First-principles data

We ran HSE03 on TiTeSe₂S₂ (space group No. 2) (biaxial ε∥ = +1.2%, (100) plane) and found that its computed Eg (direct) is 0.461 eV.
When Tl₂Al₂SSe₃ (space group No. 156) (biaxial ε∥ = -3%, (0001) plane) is calculated with evGW0@r2SCAN, the computed E_gap is 0.4 eV.
When NiCrBaAs₂ (space group No. 119) (biaxial ε∥ = +2.4%, (100) plane) is calculated with PBEsol+DMFT, the computed E_gap is 0.0 eV.
We ran rev-vdW-DF2 on Mo₂ReS₅Te (space group No. 8) and found that its heat of formation is -0.7 eV per atom.
When WPb₂CaO₆ (space group No. 12) is calculated with PET-OMat-S (machine-learned potential) (remark: without LO-TO splitting), the highest optical phonon frequency at Γ is 756 1/cm.
We ran PET-MAD-S 1.6 (machine-learned potential) on Zn₄HgS₄Te (space group No. 160) and found that its C44 is 21.86 GPa, its Poisson's ratio νH in the Hill approximation is 0.320, its aggregate compressional wave velocity VP is 4.298 km/s, its polycrystalline transverse sound velocity is 2.214 km/s and its Debye temperature (elastic) is 261.4 K.
We ran DFT (LDA) on ZnPtHfMg (space group No. 216) (biaxial ε∥ = -1.5%, (001) plane) and found that its volume per atom is 16 Å3/atom.
When Rh2CuAl (space group P4mm) is calculated with hybrid DFT (HSE06), the computed E_gap is 0.0 eV.
When Ga₂CdZnZr₈ (space group No. 89) is calculated with DFT (r2SCAN), the volumetric mass density is 6.966 g/cc, the average nearest-neighbor distance ⟨dNN⟩ is 2.796 Å, the unit cell dimension a is 6.896 Å, the cell length c is 5.248 Å, the mean interatomic distance between zinc and its 2 nearest neighbouring atoms is 2.624 Å and the mean interatomic distance between cadmium and its 2 nearest neighbouring atoms is 2.624 Å.
When PbNa₂I₄ (space group No. 65) is calculated with WC, the average electron effective mass is 0.46 m_e.
When NiRu₅ (space group No. 187) (+3.6% axial strain in the [1-100] direction) is calculated with r2SCAN+rVV10, the DOS within ~0.2 eV of EF is 0.913 states/eV per atom, the strain energy is 22.65 meV atom⁻¹ and the tension-positive uniaxial stress is 15.22 GPa.
When HfRhP (space group F-43m) is calculated with DFT (LDA) (remark: doubtful), the static dielectric constant κ is 21.
When Zn₃Te₂Cl₂ (space group No. 199) is calculated with PBEsol+D3, the bulk elastic modulus is 38 GPa.
We ran DFT (r2SCAN) on TiLi₂K₂Te₄ (space group No. 21) and found that its lowest zone-center optical phonon frequency (negative if imaginary) is 26.63 1/cm, its average high-frequency dielectric constant is 4.893 and its isotropically averaged refractive index n(λ → ∞) is 2.212.
We ran BLYP on molybdenum dinitride (MoN₂) (space group No. 194) (at p = 10 GPa) and found that its computed E_gap is 1.1 eV.
We ran DFT (r2SCAN) on PbLiTeF (space group No. 129) (at p = 6 GPa) and found that its static dielectric constant κ is 32.
When W₂Ta₂S₇Se (space group No. 156) is calculated with r2SCAN+D3(BJ), the volume per atom is 19 Å3/atom.
When 3R-tantalum disulphide (uniaxially strained by -3% along [0001], zero transverse strain) is calculated with optB88-vdW (remark: without LO-TO splitting), the highest optical phonon frequency at Γ is 405 1/cm. As measured, unstrained TaS2 (2H, P63/mmc) has a highest zone-centre phonon of 400 cm⁻¹ (Raman spectroscopy).
We ran HSE06+BSE on Mg₂SSe (space group No. 166) (at p = 2.5 GPa) and found that its refractive index at λ = 589 nm from the Bethe–Salpeter equation is 2.598.
When SnMg₃Te₄ (space group No. 123) is calculated with DFT (PBEsol) (remark: without LO-TO splitting), the highest optical phonon frequency at Γ is 207 1/cm.
We ran DFT (r2SCAN) on Heusler MnCo2Si (space group Fm-3m) (+1.5% biaxial strain in the (110) plane) and found that its DOS within ~0.2 eV of EF is 0.288 states/eV per atom, its Fermi velocity averaged over the Fermi surface is 5.520 10⁵ m/s, its spin polarization near the Fermi level is 97.12 %, its max. atomic spin moment ms is 3.177 Bohr magnetons, its strain energy is 6.917 meV atom⁻¹ and its average in-plane normal stress (+ tensile, − compressive) is 6.571 GPa. Experimentally, unstrained MnCo2Si (Heusler, Fm-3m) has an ordered moment of 3.57 μB (for Mn).
We ran PET-OMAD-S (machine-learned potential) on HgMg₃S₄ (space group No. 215) and found that its volume per atom is 23 Å3/atom.
When discandium carbide (Sc₂C) (space group No. 164) is calculated with MACE-MPA-0 (machine-learned potential) (remark: doubtful: it includes the strain energy of another functional's geometry), the heat of formation is -0.5 eV per atom.
When La6Al2CO (space group Fm-3m) is calculated with mBEEF, the heat of formation is -0.9 eV per atom.